Computed values

With rVV10, we obtain for AuLiCl2 [R-3m] a theoretical smallest direct gap of 3.224 eV.

Calculations on GeAs4STe6 [P-3m1] (under biaxial strain of +1.5% in the (0001) plane, other dimensions fixed) with HSE06 yield a theoretical smallest direct gap of 0.610 eV.

With DD-RSH-CAM, we obtain for Cd3MgS2Te2 [Pmm2] (+0.8% biaxial strain in the (100) plane) a theoretical smallest direct gap of 1.886 eV.

With LC-ωPBE, we obtain for tetragonal yttrium niobate (biaxial ε_∥ = +2%, (001) plane) a theoretical smallest direct gap of 11.16 eV and a median energy of the optical transitions of 15.76 eV. Experiment gives YNbO4 (C2/c) an optical gap of 4.4 eV (at an unstated temperature, from Tauc plots of transmittance, on a single crystal).

With HSE06, we obtain for N-niobium pentoxide a theoretical smallest direct gap of 3.611 eV. Measurements on Nb2O5 (orthorhombic, Pbam) find a band gap of 3.5 eV.

Calculations on β-tellurium trioxide (ε_[0001] = -1.6%, uniaxial) with r2SCAN yield a theoretical smallest direct gap of 2.080 eV.

With r2SCAN, we obtain for Ti3HfO8 [Immm] a theoretical smallest direct gap of 2.533 eV.

Calculations on ZnPb3S2Se2 [R3m] with HSE06 yield a theoretical smallest direct gap of 0.751 eV.

With HSE06, we obtain for RhCs2Br5 [P4/mmm] (remark: doubtful) a theoretical smallest direct gap of 0.803 eV.

With r2SCAN+D3(BJ), we obtain for Te2O2SeS [Pm] (+2% biaxial strain in the (001) plane) a theoretical smallest direct gap of 1.596 eV.

Calculations on NbZnLaBaO6 [P1] with HSE06 yield a theoretical smallest direct gap of 4.894 eV.

Calculations on stannite copper cadmium germanium selenide with r2SCAN0 yield a theoretical smallest direct gap of 1.671 eV. When Cu2CdGeSe4 (I-42m) is measured, the band gap is 1.2 eV (tetragonal stannite, single crystal, 300 K, optical absorption).

With evGW0@r2SCAN, we obtain for In2Ga2SnO8 [C2/m] a theoretical smallest direct gap of 3.287 eV.

Calculations on C6H4ClNO [P2_1] (biaxial ε_∥ = +1%, (100) plane) with HSE06+D3(BJ) yield a theoretical smallest direct gap of 2.210 eV.

With DD-RSH-CAM, we obtain for ZnHgMg2S4 [Cm] (biaxial ε_∥ = +3%, (010) plane) a theoretical smallest direct gap of 2.636 eV and a median energy of the optical transitions of 7.750 eV.

With HSEsol, we obtain for C6H18N8O6S2 [P-1] (biaxial ε_∥ = -3.6%, (001) plane) a theoretical smallest direct gap of 4.165 eV.